Calculated properties

Crystal, Symmetry, Case, Theory, Result, expt.
BaS2, "Immm, #71", +1.2% biaxial strain in the (010) plane, DFT (r2SCAN), mean atomic volume 31.1 A^3/atom, unstrained BaS2 (C2/c): volume 29.04 Å³/atom (diffraction)
AlBN2, "R3m, #160", at 6 GPa, TM, calculated smallest direct gap 3.920 eV, -